Simulation summary

Ni [Fm-3m], (111) surface, 10.0 Å film by DFT-r2SCAN => density of states within about 0.2 eV of the Fermi level 1.055 states/eV per atom, spin polarisation near the Fermi level -72.52 %, largest spin moment on one atom 0.771 μB
MgIr2Zn6, (11-20) film, t_film ≈ 7 Å, surface ∥ parent {10-10}_hex by DFT-HSE06 => calculated band gap 0.00 eV
SrCu2O2 [#141], N atom occupying an O lattice site, 12.5% N-doped by DFT-r2SCAN => calculated widest gap near the Fermi level 1.700 eV, calculated gap between filled and empty levels 0.104 eV; vs lab value: undoped SrCu2O2 (I41/amd): band gap = 3.3 eV
CuAu2Te4 [#12] by DFT-PBEsol => bulk modulus 83 GPa
Hf2Ta2Se2TeS5 [#8] by DFT-r2SCAN => calculated band gap 0.00 eV
Cu3AgZn2Sn2S8 [#1] by PET-OMat-S (machine-learned potential) => shear modulus (Hill average) 22.65 GPa, Young's modulus (Hill average) 60.47 GPa, highest zone-centre vibration of the computed cell 329.9 cm⁻¹, energy of mixing from Cu2ZnSnS4 and Ag2ZnSnS4 in the Pmc21 structure 4.962 meV/atom, Poisson's ratio (Hill average) 0.335, longitudinal speed of sound in a polycrystal 4.491 km/s
UNi2Si2 [#69], Ge atom occupying a Si lattice site, substituted fraction x = 1/12 by DFT-PBEsol => substitution energy 0.54 eV
In3B2P2As3 [#8], Si atom occupying a P lattice site (3-fold site), substituted fraction x = 1/6 by DFT-r2SCAN => lattice constant a 20.76 Å, lattice constant b 3.743 Å, lattice constant c 5.457 Å, mean distance from the doped site to its 3 nearest neighbours 2.151 Å, change in volume per atom -0.485 %
ZnBi2O4 [#12] by PBEsol+D3(BJ) => calculated smallest direct gap 2.101 eV
Sc2RhIn8 [#123], neutral In monovacancy (site 1 of 3), simulation box of 33 atoms by BLYP => density of states within about 0.4 eV of the Fermi level 0.403 states/eV per atom
Ag8Al3 [#12], (100) face, film thickness 8.8 Å by LDA (VWN) => density of states within about 0.2 eV of the Fermi level 0.345 states/eV per atom
Ga4Al3N7 [Cm], In substituting for Ga (site 4 of 4), 1 in 8 by r2SCAN+D3(BJ)-ATM => substitution energy 1.58 eV
La6Co2N [#12], (110) face, film thickness 14.9 Å by BEEF-vdW => density of states within about 0.2 eV of the Fermi level 1.078 states/eV per atom
SnPtS2Se2 [Cm] by rVV10 => calculated smallest direct gap 0.846 eV
AuInSb [#156], (11-20) face, film thickness 6.1 Å by HSEsol => work function 4.60 eV
Al2AsSb [I-42d] by optB86b-vdW => formation energy -0.31 eV per atom